Computed values

With DFT (PBEsol), we obtain for SrAlGaSe4 (Ama2) a lowest optical phonon frequency at Γ (imaginary shown as negative) of 47.39 cm⁻¹, an ε_∞ (isotropic average) of 6.240 and an orientationally averaged refractive index in the long-wavelength limit of 2.498.
With DFT (LDA), we obtain for Ge2NiF6 (#147) a net magnetic moment μ of 0.22 Bohr magnetons per atom.
With rVV10, we obtain for PtTaSe3Te (#8) a bulk elastic modulus of 40 GPa.
Calculations on beta-cristobalite silicon(IV) oxide (#122) (+1.2% shear strain between [110] and [001]) with MS-B86bl yield a calculated electronic band gap of 6.41 eV. Experimentally, unstrained SiO2 (phase not stated) has a band gap of 8.95 eV.
Calculations on Ti2RhPtIn2 intermetallic (#187) with hybrid DFT (HSE06) yield an elastic stiffness constant C33 of 300.7 GPa, an elastic stiffness constant C44 of 17.31 GPa, a ν (Hill average) of 0.389, a polycrystalline P-wave velocity of 4.505 km/s, a polycrystalline transverse sound velocity of 1.917 km/s and a Θ_D (elastic) of 251.8 K.
With hybrid DFT (HSE06), we obtain for the tantalum titanium silicide TaTiSi2 (#38) a calculated electronic band gap of 0.00 eV.
With AM05, we obtain for CdHg3ZnSe5 (R3m) an enthalpy of formation of -0.37 eV per atom.
Calculations on the rubidium sodium magnesium oxide RbNaMgO2 (#15) (at 5 GPa) with DFT (PBEsol) yield a static k value of 10.5.
With Stillinger-Weber (force field), we obtain for mercury(II) telluride (HgTe) (#216) (-1.2% biaxial strain in the (001) plane) a V/N of 33.4 Å³ per atom. Measurements on unstrained HgTe (F-43m) find a volume of 34.01 Å³/atom (diffraction).
Calculations on orthorhombic SiS2 (Ibam) (-1.5% uniaxial strain along [100]) with r2SCAN+D3(BJ) (remark: without LO-TO splitting) yield a maximum zone-center phonon frequency (no LO-TO splitting) of 627 cm⁻¹. Measurements on unstrained SiS2 (bulk chain structure of edge-sharing tetrahedra, Ibam) find a highest zone-centre phonon of 630 cm⁻¹ (Raman).
With rVV10, we obtain for GaBrI2 (#2) a Voigt–Reuss–Hill shear modulus of 4.52 GPa, a VRH-averaged elastic modulus E of 11.98 GPa and a ν (Hill average) of 0.325.
With hybrid DFT (HSE06), we obtain for InCuSiTe4 (#82) a calculated electronic band gap of 1.90 eV.
With HISS, we obtain for the yttrium aluminum nitride Y2AlN3 (#71) (+2.4% biaxial strain in the (010) plane, other dimensions held) a calculated E_g^dir of 2.996 eV.
With DFT (PBEsol), we obtain for modified-fluorite ruthenium oxide (remark: without LO-TO splitting) a maximum zone-center phonon frequency (no LO-TO splitting) of 626 cm⁻¹. Experiment gives RuO2 (rutile, P42/mnm) a highest zone-centre phonon of 715 cm⁻¹ (B2g, highest of Raman-active modes only, Raman scattering).
Calculations on SbS2 (#5) with r2SCAN+D3(BJ) yield a V/N of 23.9 Å³ per atom.
Calculations on the cesium iridium sulfide CsIrS2 (#194) with B3LYP yield a calculated E_g^dir of 2.733 eV.